ordered ZrI0.5Br1.5 (space group Pm, No. 6) by r2SCAN+rVV10 => V/N 27 Å^3/atom
Ca1 Na1 P1 (space group P-62m, No. 189) by GGA-PBE => V/N 23 Å^3/atom
Ac1 N1 Rh1 (space group P42/mmc, No. 131) by r²SCAN => V/N 19 Å^3/atom
Na1 O5 Ti1 V1 (space group C2/c, No. 15) by r²SCAN => V/N 12 Å^3/atom
Be2 I1 P1 (space group Pmmn, No. 59) by r2SCAN+rVV10 => V/N 20 Å^3/atom
Ag2 Hg1 Se4 Sn1 (space group Pc, No. 7) by r2SCAN+rVV10 => V/N 28 Å^3/atom [observed: Ag2 Hg1 Se4 Sn1 (Pmn21): volume = 27.13 Å³/atom (diffraction)]
P1 Rh3 (space group Pnma, No. 62) by r²SCAN => V/N 13 Å^3/atom
I2 La2 Sb1 (space group P-3m1, No. 164) by r2SCAN+rVV10 => V/N 39 Å^3/atom
LiSrLa2AsS3 (space group Pmn21) by r²SCAN => V/N 27 Å^3/atom
Al1 Be3 C2 (space group P63/mmc, No. 194) by GGA-PBEsol => V/N 8 Å^3/atom
strontium metatantalate (space group C2/c, No. 15) by r2SCAN+rVV10 => V/N 12 Å^3/atom [observed: SrTa2O6 (Pnma): volume = 13.12 Å³/atom (diffraction)]
B4 Ni3 V1 (space group P63/m, No. 176) by GGA-PBE => V/N 9 Å^3/atom
B6 Ni1 Ta2 (space group P6mm, No. 183) by r²SCAN => V/N 9 Å^3/atom
Co2 Ga6 Li3 Na1 (space group P6/mmm, No. 191), spin-paired calculation by r²SCAN => V/N 14 Å^3/atom
Ca1 Fe1 O5 V1 (space group C2/c, No. 15) by r²SCAN => V/N 12 Å^3/atom
Gd2 Na1 S5 Sc1 (space group Cmcm, No. 63) by GGA-PBE => V/N 24 Å^3/atom